Simulation summary

## rhombohedral Li2O [R-3m], under +2% of biaxial strain in the (111) plane
DFT (PBEsol) results
computed largest energy gap near the Fermi level: 4.776 eV
computed energy separation between the highest filled and lowest empty states: 4.776 eV
expt.: unstrained Li2O (Fm-3m): band gap = 8.0 eV